DFT results

With r2SCAN, we obtain for OSrZn (space group P4/nmm) an E_form of -1.83 eV/atom. With r2SCAN, we obtain for Ge6Nb (space group P3) a calculated density of 5.83 g cm⁻³, an energy above the convex hull of competing phases of 140 meV per atom, an atomisation energy per atom of 4.24 eV/atom and a density of states at the Fermi level of 0.18 per eV per atom. Calculations on Li2B3ON3 (space group Pmm2) with HSE06 yield a computed band gap of 1.57 eV. With r2SCAN+U, we obtain for HfMoO4 (space group C2/m) a volume per atom of 12.1 Å³ per atom. With r2SCAN+rVV10, we obtain for Mg3Se5Ti (space group P-3m1) (remark: the magnetic order is undecided) a largest atom-resolved magnetic moment of 0.80 μ_B, a μ_0M_s of 0.02 T, a magnitude of the spin polarisation of the Fermi-level density of states of 56 % and a magnetic energy difference ΔE = E_other − E_FM (lowest-energy other order) of 0.0 meV per magnetic atom. Calculations on the B2S (11-20) surface (space group P-3m1) with r2SCAN yield a specific surface energy of 0.04 J/m^2. With HSE06, we obtain for silver gallium sulfide (space group P2/m) a computed band gap of 1.90 eV. In the lab, AgGaS2 (I-42d) shows a band gap of 2.73 eV (direct). Calculations on Mg3N3Ti (space group P63/mmc) with r2SCAN yield a computed band gap of 0.00 eV. With r2SCAN+rVV10, we obtain for Ca2O5Ru (space group P21/c) an E_form of -2.23 eV/atom. With r2SCAN, we obtain for Ge5Sn3 (space group P-3) a magnetic moment per atom of 0.00 μB per atom. Calculations on HLi2Mn2N6YZr2 (space group Cm) with r2SCAN yield a shear modulus G of 91 GPa and a tensile modulus of 222 GPa. With r2SCAN, we obtain for HfVZn2 (space group P4/nmm) a magnetic moment per atom of 0.23 μB per atom. With r2SCAN, we obtain for the ThCr2Si2-type As2BaPd2 (105) surface an electron work function of 3.03 eV. Calculations on Ga2Se2S (space group Cc) with r2SCAN+rVV10 yield an E_form of -0.73 eV/atom. With r2SCAN+U+rVV10, we obtain for Br3Cl3FeW (space group Pmma) a calculated density of 4.50 g cm⁻³ and an energy above the convex hull of competing phases of 74 meV per atom. Calculations on the (010) surface of LiCdBi (space group Pnma) with r2SCAN+D4 yield a specific surface energy of 0.45 J/m^2. With r2SCAN, we obtain for BaC3Mg2Y2 (space group P-1) an E_form of -0.24 eV/atom. With a test of r2SCAN's magnetic order (no splitting calculated), we obtain for IrO4Sc (space group P21/c) (remark: not an altermagnet) an average altermagnetic spin splitting (HSE06) of 0.000 eV. With r2SCAN, we obtain for the Pd12TiY3 (211) surface (space group Im-3m) a specific surface energy of 1.74 J/m^2. With r2SCAN+rVV10, we obtain for Cu5GaO3S (space group Pc) (NM calculation) a calculated density of 6.21 g cm⁻³ and an atomisation energy per atom of 4.30 eV/atom. Calculations on AlVBO4 (space group Pnma) (start: r²SCAN) with DFT (r2SCAN) yield a band gap of the r2SCAN starting point for G0W0 of 2.79 eV. With r2SCAN, we obtain for Mn3Ni14Be8Si3 (space group P4/mmm) an incompressibility of 193 GPa. With r2SCAN+rVV10, we obtain for P2PdRe (space group C2/m) an E_form of -0.29 eV/atom. With r2SCAN, we obtain for Al5Au2Mg3 (space group C2/m) a calculated density of 5.52 g cm⁻³, an energy above the convex hull of competing phases of 18 meV per atom, an atomisation energy per atom of 3.30 eV/atom and a density of states at the Fermi level of 0.31 per eV per atom. With r2SCAN+rVV10, we obtain for Bi2Se3 (space group R-3c) an incompressibility of 51 GPa. Measurements on Bi2Se3 (rhombohedral tetradymite, R-3m) find a bulk modulus of 53 GPa (300 K, high-pressure powder XRD). Calculations on F6FeO6Ta3 (space group P-1) with r2SCAN yield a shear modulus G of 46 GPa and a tensile modulus of 87 GPa. Calculations on Al2AsAu5Sr (space group P4/mmm) with r2SCAN yield a computed band gap of 0.00 eV. Calculations on Sr2C3 (space group C2/m) with HSE06 yield a computed E_g^dir of 1.71 eV. Calculations on B2Co4ReW (space group Amm2) with r2SCAN yield a shear modulus G of 149 GPa and a tensile modulus of 384 GPa. With r2SCAN, we obtain for Hf2Ti3C4 (space group C2/m) a computed band gap of 0.00 eV. With G0W0 with the Bethe-Salpeter equation (from r2SCAN), we obtain for KNbO2 (space group P63/mmc) (remark: estimated for the indirect exciton, with the direct one at 2.12 eV) a computed optical gap E_opt from G_0W_0 plus the Bethe-Salpeter equation of 1.81 eV. Calculations on HfOsB2 (space group Pnma) with r2SCAN yield a shear modulus G of 136 GPa and a tensile modulus of 349 GPa.